compound; space group; case; method; remark; work function φ [eV]; expt.
In2PAs; R-3m; (11-20) surface, 5.9 Å film; DFT-PBEsol; -; 4.6; -
Al3Cu2Ir(1 0 0) surface; Cmmm; slab thickness = 8.4 Å; DFT-PBEsol; -; 4.7; -
NbTiZrN3(11-20) surface; P3m1; slab thickness = 9.3 Å; DFT-r2SCAN; -; 2.9; -
Mo; Im-3m; (001) surface, 4.7 Å film; DFT-PBEsol; -; 4.1; work function = 4.53 eV (bcc, single crystal, (001) face)
bcc K(1 1 0) surface; -; slab thickness = 7.4 Å; vdW-DF2; doubtful: the k-mesh, or the interpolation on it, may be too coarse; 1.4; work function = 2.39 eV (single crystal, (110) face)
MoGeSi; I4mm; (110) surface, 9.2 Å film; DFT-PBEsol; -; 4.3; -
SnPt2Si(1 0 0) surface; Pmn2_1; slab thickness = 7.2 Å; DFT (LDA); -; 4.9; -
Fe2P-type Pt2Ge; P-62m; (10-10) surface, 11.9 Å film; PW91; -; 5.1; -
C54 TiSi2; Fddd; (100) surface, 6.0 Å film; DFT-PBE; -; 4.0; TiSi2 (Fddd): work function = 4.1 eV
Ta3Ge2Si4(0 0 1) surface; C2; slab thickness = 6.7 Å; r2SCAN+rVV10; -; 4.3; -
Ni; -; (001) surface slab, ~9 Å thick, outermost Ni replaced by Ru; DFT-PBE; -; 5.0; -
Ni2GeSi; P21/m; (010) surface, 5.1 Å film; DFT-PBE; -; 4.5; -
Al2Ru4TaTi(11-20) surface; R-3m; slab thickness = 8.6 Å; DFT-PBEsol; -; 4.7; -
GaTlSeTe; P-3m1; 2D slab, 2-layer; PBE+D3; -; 4.6; -
SbAs; R3m; (11-20) surface, 18.3 Å film; DFT (LDA); doubtful; 4.7; -
NiPd5(10-10) surface; P-3m1; slab thickness = 9.6 Å; DFT (LDA); doubtful; 5.2; -
Cu2GeSe4(1 0 1) surface; I-42m; slab thickness = 14.3 Å; DFT-PBE; -; 5.3; -
NaIn2Ga3O6; -; sheet; PW91; doubtful; 4.2; -
IrAgCo(1 0 0) surface; Imm2; slab thickness = 4.0 Å; DFT-PBEsol; -; 4.4; -
W(1 1 0) surface; Im-3m; slab thickness = 13.4 Å; DFT-PBEsol; -; 4.9; work function = 5.3 eV (single crystal, (110) face, Richardson work function, from slope of Richardson plot, thermionic emission)
PdSe2; Pa-3; (001) surface, 9.4 Å film; DFT-PBEsol; -; 4.9; PdSe2 (puckered pentagonal layered, Pbca): work function = 4.88 eV (film, 20 layers, Kelvin probe force microscopy)
FeB-type TiSi(1 0 0) surface; -; slab thickness = 16.3 Å; DFT-r2SCAN; -; 2.9; -
Nb2CN; R-3m; (10-10) surface, 4.5 Å film; DFT-PBE; -; 3.9; -
V3B2(1 0 0) surface; P4/mbm; slab thickness = 8.6 Å; DFT-r2SCAN; -; 4.1; -